KSbSe2 (P-1) / r2SCAN+rVV10 / shear modulus μ: 11 GPa / elastic modulus: 28 GPa
V3LiO8 (P21/m) / r2SCAN+rVV10 / magnetic moment: 0.00 μB per atom
Zn4SeS3 (P-43m) / Boltzmann equation in r2SCAN / coherence fraction κ_C/(κ_P + κ_C) at 300 K from r2SCAN BTE calculations: 1.00 % / κ_ph anisotropy ratio (max/min, 300 K, r2SCAN-BTE): 1.00 / lattice thermal conductivity along the least conductive direction at 300 K (BTE, r2SCAN): 21.05 W/m-K / mean relative phonon linewidth at 300 K (BTE, r2SCAN): 1.50 % / average lattice thermal conductivity at 300 K from the Boltzmann transport equation with r2SCAN: 21.05 W/m-K / r²SCAN κ_l,avg at T = 300 K and grain size d = 20 nm: 3.34 W/m-K
Hf3LiSe6(0001) slab (P-31m) / r2SCAN+rVV10 / workfunction: 3.49 eV
half-Heusler SnPtTi / HSE06 / magnetic moment: 0.00 μB per atom
Ni7Co3 (C2/m) / r²SCAN / theoretical density: 9.21 g/cc / E_compound − E_competing phases: 18 meV atom⁻¹ / cohesive energy (E_coh): 4.67 eV atom⁻¹ / density of states at the Fermi level: 0.89 per eV per atom
Ho5S4(10-17) slab (R-3m) / r²SCAN / surface energy per unit area: 0.80 J m⁻²
BaSrCe2O6 (Pmc21) / r²SCAN / atomic volume: 16.6 Å³ per atom
ReLa2O5 (I4/m) / r2SCAN+rVV10 / theoretical density: 7.56 g/cc / E_compound − E_competing phases: -38 meV atom⁻¹ / cohesive energy (E_coh): 6.94 eV atom⁻¹
InScSe2 (R-3m) / r²SCAN / calculated Kane parameter E_p for the transition across the lowest direct bandgap: 0.04 eV
Pd4Au3Al (I4/mmm) / r²SCAN / theoretical density: 13.81 g/cc / E_compound − E_competing phases: 8 meV atom⁻¹ / cohesive energy (E_coh): 4.15 eV atom⁻¹ / density of states at the Fermi level: 0.18 per eV per atom
Ta2HfN (I4/mmm) / Meep, on r2SCAN / wire-grid polarizer extinction ratio at 365 nm: 28.7 dB / WGP transmittance at 365 nm: 65 %
AlSr3O4F (I4/mcm) / r²SCAN / bulk modulus B: 100 GPa
HfSiO4 (I41/amd) / r²SCAN / κ_ph,a (600 K, r2SCAN BTE): 9.06 W/m-K / κ_ph(600 K) parallel to b from the Peierls–Boltzmann equation at the r²SCAN level: 9.06 W/m-K / r2SCAN BTE lattice thermal conductivity along c at 600 K: 10.36 W/m-K / thermal-conductivity-weighted median phonon mean free path at 600 K from r2SCAN BTE calculations: 33.9 nm / direction-averaged phonon thermal conductivity of the isotopically pure crystal at 600 K from the Boltzmann transport equation with r2SCAN: 9.53 W/m-K / relative weight of four-phonon processes in the scattering of heat-conducting phonons at 600 K (r2SCAN Boltzmann transport): 7.0 %
Na2Ca2C3O9 (Amm2) / r2SCAN+rVV10 / calculated band gap: 5.32 eV [experiment: optical gap = 6.05 eV (powder, UV cutoff edge in diffuse reflectance)]
TaGaSr2O6 (I4/m) / PBE0 / atomic volume: 12.2 Å³ per atom [experiment: volume = 12.27 Å³/atom (298 K, diffraction)]
AgLaTe2 (P3m1), temperature: 300, mass of: La, mass: 175.0 / Boltzmann equation in the hybrid HSE06, with La's mass set to 175 / wave-like tunneling fraction of κ_L at 300 K from the HSE06 Boltzmann transport equation with one element's atomic mass altered: 5.71 % / four-phonon scattering fraction for heat-carrying phonons at 300 K (BTE, HSE06, one element's mass changed): 17.6 % / Λ_50% of κ_L accumulation (300 K, BTE, HSE06, one element's mass changed): 38.5 nm / a-axis phonon thermal conductivity κ_ph at T = 300 K from HSE06 Boltzmann transport with one element's mass artificially changed: 1.56 W/m-K / lattice thermal conductivity along the b axis at 300 K from the Boltzmann transport equation in HSE06 with the atomic mass of one element changed: 1.56 W/m-K / c-axis lattice thermal conductivity κ_l at T = 300 K from Boltzmann transport with the HSE06 hybrid functional and a modified mass for one element: 0.94 W/m-K
CoBe3 (I4/mmm) / r²SCAN / enthalpy of formation: -0.22 eV atom⁻¹
PrGeO (R-3m) / r2SCAN+rVV10 / atomic volume: 19.6 Å³ per atom
ThTiO4 (I41/amd) / Boltzmann equation in r2SCAN / coherence fraction κ_C/(κ_P + κ_C) at 300 K from r2SCAN BTE calculations: 4.13 % / κ_ph anisotropy ratio (max/min, 300 K, r2SCAN-BTE): 1.21 / minimum over directions of the r2SCAN lattice thermal conductivity (LTC) at 300 K: 8.47 W/m-K / mean relative phonon linewidth at 300 K (BTE, r2SCAN): 1.79 % / average lattice thermal conductivity at 300 K from the Boltzmann transport equation with r2SCAN: 9.07 W/m-K
V6O11 (P-1), gap: HSE06, wavelength: 193, period: 100, width: 30, height: 250 / Meep, on r2SCAN+rVV10 / WGP transmittance at 193 nm: 12 %
Tb3Sb2Te (C2/c) / r2SCAN+rVV10 / theoretical density: 7.99 g/cc / E_compound − E_competing phases: -6 meV atom⁻¹ / density of states at the Fermi level: 0.30 per eV per atom
InAg8(211) slab (I4/mmm) / r²SCAN / surface energy per unit area: 0.96 J m⁻²
Zr2Ir (I4/mcm), (110) surface / r²SCAN / workfunction: 3.39 eV